NdFe4P12 (Im-3): calculated and measured properties

### Lattice constant a
| source | value | notes |
|---|---|---|
| DFT-PBEsol | 7.701 Å | calculated |
| experiment | 7.808 Å | X-ray diffraction |
| experiment | 7.809 Å | diffraction |

### Volume
| source | value | notes |
|---|---|---|
| r2SCAN+rVV10 | 13.8 Å³/atom | calculated |
| DFT (r2SCAN) | 13.89 Å³/atom | calculated |
| DFT-PBE | 14.03 Å³/atom | calculated |
| experiment | 14.00 Å³/atom | diffraction |